DFT results

Calculations on GaAlNSb [#156] with GGA-PBE yield a cell volume per atom of 19.0 Å^3/atom. Calculations on HfTaSi2 [#25] (under 2.5 GPa) with PET-MAD-S 1.6 (machine-learned potential) yield a cell volume per atom of 16.3 Å^3/atom. Calculations on Ti2CdC2 [#99] (under 10 GPa) with GGA-PBE yield a cell volume per atom of 15.3 Å^3/atom. Calculations on CsLaS2 [#166] (biaxially strained by +2% in the (0001) plane) with GGA-PBE yield a cell volume per atom of 33.9 Å^3/atom. With LDA, we obtain for α-cristobalite SiO2 a cell volume per atom of 14.0 Å^3/atom. Experiment gives SiO2 (P41212) a volume of 14.27 Å³/atom (296 K, diffraction). With MACE-MPA-0 (machine-learned potential), we obtain for Ti2CN [#65] a cell volume per atom of 9.8 Å^3/atom. Calculations on LuCuPF [R3m] with PET-MAD-S 1.6 (machine-learned potential) yield a cell volume per atom of 15.1 Å^3/atom. Calculations on rutile TiO2 [P42/mnm] (+3% uniaxial strain along [001]) with GFN1-xTB (tight binding) yield a cell volume per atom of 9.4 Å^3/atom. As measured, unstrained TiO2 (P42/mnm) has a volume of 10.39 Å³/atom (300 K, diffraction). Calculations on Sn5Ge [#8] with PET-MAD-S 1.6 (machine-learned potential) yield a cell volume per atom of 33.4 Å^3/atom. Calculations on Ag2In [#194] with PET-OMat-S (machine-learned potential) yield a cell volume per atom of 19.8 Å^3/atom. With GGA-PBEsol, we obtain for MgZnO2 [P4/mmm] (-1.6% uniaxial strain along [110]) a cell volume per atom of 9.5 Å^3/atom. With SevenNet-0 (machine-learned potential), we obtain for SnS [#62] (biaxially strained by -0.8% in the (010) plane) a cell volume per atom of 25.4 Å^3/atom. Experiment gives unstrained SnS (Pnma) a volume of 24.19 Å³/atom (diffraction). With GGA-PBE, we obtain for alpha-Sn a cell volume per atom of 36.8 Å^3/atom. In the lab, it shows a volume of 34.19 Å³/atom (diffraction). With EAM (force field), we obtain for Cu7Ni [#225] a cell volume per atom of 11.7 Å^3/atom. With r2SCAN+rVV10, we obtain for SiCO4 [#65] (under 15 GPa) a cell volume per atom of 6.7 Å^3/atom. Calculations on NaAgCl2 [P-3m1] with PET-OMAD-S (machine-learned potential) yield a cell volume per atom of 21.1 Å^3/atom. Calculations on Tl3Mg [#194] (-3% [11-20] uniaxial strain) with PET-OMAD-S (machine-learned potential) yield a cell volume per atom of 26.3 Å^3/atom. Calculations on rock-salt NbC [Fm-3m] (-1.5% biaxial strain in the (111) plane) with r²SCAN yield a cell volume per atom of 11.0 Å^3/atom. In the lab, unstrained NbC (Fm-3m) shows a volume of 11.16 Å³/atom (diffraction). Calculations on GeSiO4 [#7] (biaxially strained by +3% in the (001) plane) with CHGNet 0.3.0 (machine-learned potential) yield a cell volume per atom of 16.3 Å^3/atom. With PET-OMat-S (machine-learned potential), we obtain for ZrTi3O8 [#115] a cell volume per atom of 12.4 Å^3/atom. With GGA-PBEsol, we obtain for In3GaTe2Se2 [#5] (-0.8% [001] uniaxial strain) a cell volume per atom of 27.7 Å^3/atom. Calculations on SnSiO4 [#65] (biaxially strained by -0.5% in the (001) plane) with rigid-ion Morse (force field) yield a cell volume per atom of 10.0 Å^3/atom. With rev-vdW-DF2, we obtain for CuO [#64] (biaxially strained by +2.4% in the (001) plane) a cell volume per atom of 10.7 Å^3/atom. In experiments on unstrained CuO (C2/c), the volume is 9.85 Å³/atom (diffraction). With GGA-PBE, we obtain for TiNbMo2 [Imm2] (-0.8% uniaxial strain along [100]) a cell volume per atom of 16.4 Å^3/atom.